Computed values

crystal; space group; case; theory; remark; calculated bandgap [eV]; lab value
MoSSe; Cm; -; HSE06@PBE; -; 1.15; MoSSe (Janus 1H monolayer, P3m1): optical gap 1.75 eV (monolayer, 77 K, photoluminescence)
SbSI; P21/m; -; HSE06@PBE; -; 1.98; SbSI (phase not stated): optical gap 1.95 eV (single crystal, light polarized perpendicular to spontaneous polarization, optical absorption)
CaPbF4; P4/mmm; -; DFT (LDA); -; 4.09; -
ordered Si0.5Ge0.5; Cm; -; revPBE; -; 0.59; Si0.5Ge0.5 (alloy, amorphous): optical gap 1.43 eV (film, hydrogenated a-Si,Ge:H, about 50 at.% Ge, magnetron sputtered, Tauc plot)
2H-silicon carbide; -; +2% biaxial strain parallel to (11-20), zero out-of-plane strain; HSE06@PBE; -; 3.13; unstrained SiC (2H, P63mc): band gap 3.2 eV
Ti2SiN4; Cc; -; DFT-PBE; doubtful: it relaxed to a cell whose proportions differ from the given one's by over 8%; 1.33; -
TiNbW2S4Se4; P-6m2; -; r2SCAN+rVV10; -; 0.00; -
BiNbCl8; C2/m; -; DFT-PBE; -; 0.54; -